Computed values

Compound & Symmetry & Case & Method & Remark & Result & experiment \\
\hline
manganese vanadium nitride (MnVN2) & R-3m & -3% [11-20] uniaxial strain & MACE-MPA-0 (machine-learned potential) & - & atomic volume 8 Å^3/atom & - \\
Na5AgF6 & P2/m & +0.8% uniaxial strain along [100] & PBE & - & lattice parameter a 5.884 Å; lattice parameter b 3.337 Å; c lattice constant 8.278 Å; mass density 3.441 g/cc; avg. NN distance r_NN 2.348 Å; distance from silver to the closest atom in its first coordination shell 2.443 Å & - \\
ordered SrHf0.5Ti0.5O3 & I4/m & +1.2% (001) biaxial strain & PBEsol & - & atomic volume 13 Å^3/atom & - \\
chromium chloride (CrCl3) & - & ultrathin sheet, strained +3% along both in-plane axes & PBE & - & net magnetic moment μ 0.8 μB per atom & - \\
indium gallium aluminum phosphide (InGa3Al2P6) & Cm & - & HSE06@PBE & - & calculated band gap E_g 2.1 eV & - \\
marcasite-type RuP2 & - & +3% [100] uniaxial strain & r2SCAN & without LO-TO splitting & highest Γ-point phonon frequency 496 cm^-1 & - \\
MgCdZn2Te4 & Pm & - & PET-MAD-S 1.6+D3(BJ) (machine-learned potential) & - & atomic volume 31 Å^3/atom & - \\
hexagonal Laves phase ZrAl2 & - & P = 4.5 GPa & PBE & - & electronic density of states near the Fermi level (within about 0.4 eV) 0.366 states/eV per atom & - \\
Ge3 Si2 Sn1 & P3m1 & -0.5% (0001) biaxial strain & PBEsol & - & electronic density of states near the Fermi level (within about 0.2 eV) 0.074 states/eV per atom; strain energy 0.689 meV/atom; mean biaxial stress (tension positive) -0.784 GPa & - \\
sodium lanthanum hafnium oxide (NaLaHf2O6) & Amm2 & - & HSEsol & - & calculated smallest direct gap 5.436 eV & - \\
CdMg & P-6m2 & on the lattice of CdZn & LDA & - & bulk elastic modulus 108 GPa & - \\
ordered W0.75Mo0.25O3 & Cm & uniaxial ε_[100] = +2.4%, ε_⊥ = 0 & PBEsol & doubtful & directional harmonic mean hole mass ⟨1/m_h*⟩⁻¹ 1.811 m_e & - \\
tungsten selenide (WSe2) & - & ultrathin sheet, strained +4% along both in-plane axes & optB86b-vdW & - & ionization potential (IP) 5.4 eV & - \\
Al2 In2 O1 S5 & C2 & -2% [100] uniaxial strain & PBE & - & directional harmonic mean hole mass ⟨1/m_h*⟩⁻¹ 0.520 m_e & - \\
tantalum vanadium tungsten nitride (Ta3VW2N6) & Pmm2 & +1.5% (001) biaxial strain & r2SCAN & - & distance from N to its farthest first-shell neighbor 2.241 Å; ε_zz (z normal to the (001) plane) -0.824 % & - \\
CdZnSc4O8 & F-43m & +1.5% shear strain between [110] and [001] & PBEsol & - & calculated band gap E_g 3.0 eV & - \\
Al6 S2 Se3 Te1 & - & ultrathin sheet & PBE & - & avg. NN distance r_NN 2.433 Å; distance between the outermost atomic planes 5.155 Å; lattice parameter a 6.515 Å; avg. NN distance at the Al site (4 neighbors) 2.493 Å & - \\
N-phase NaNbO3 & - & uniaxial ε_[0001] = +1.5%, ε_⊥ = 0 & optB86b-vdW & doubtful & directional harmonic mean hole mass ⟨1/m_h*⟩⁻¹ 2.729 m_e & - \\
Bi1 Sb1 Se3 & - & ultrathin sheet, strained +2% along both in-plane axes & SCAN & - & electron affinity (EA) 5.4 eV & - \\
copper tin oxide (CuSnO2) & Imma & - & PBEsol & - & electronic density of states near the Fermi level (within about 0.2 eV) 0.460 states/eV per atom; spin polarization P close to the Fermi level 11.64 %; largest local spin magnetic moment μ_spin 0.174 Bohr magnetons & - \\
ordered Al0.75Ga0.25Sb & P-43m & -1% (001) biaxial strain & PBE & - & calculated smallest direct gap 0.636 eV & - \\
C & - & ultrathin sheet, uniaxial strain of +4.8% in the sheet plane, transverse to the shortest primitive vector, no Poisson relaxation & PBEsol & - & strain energy 61.48 meV/atom; σ_2D (uniaxial, tensile positive) 15.04 N/m & - \\
iron nickel platinum boride (Fe2NiPtB4) & Pm & -3% (001) biaxial strain & r2SCAN & - & electronic density of states near the Fermi level (within about 0.2 eV) 0.385 states/eV per atom; spin polarization P close to the Fermi level -12.18 %; largest local spin magnetic moment μ_spin 2.068 Bohr magnetons & - \\
CaCoSi2O6 pyroxene & - & -2% [010] uniaxial strain & rigid-ion Morse (force field) & - & atomic volume 11 Å^3/atom & unstrained CaCoSi2O6 (C2/c): volume 11.09 Å³/atom (diffraction) \\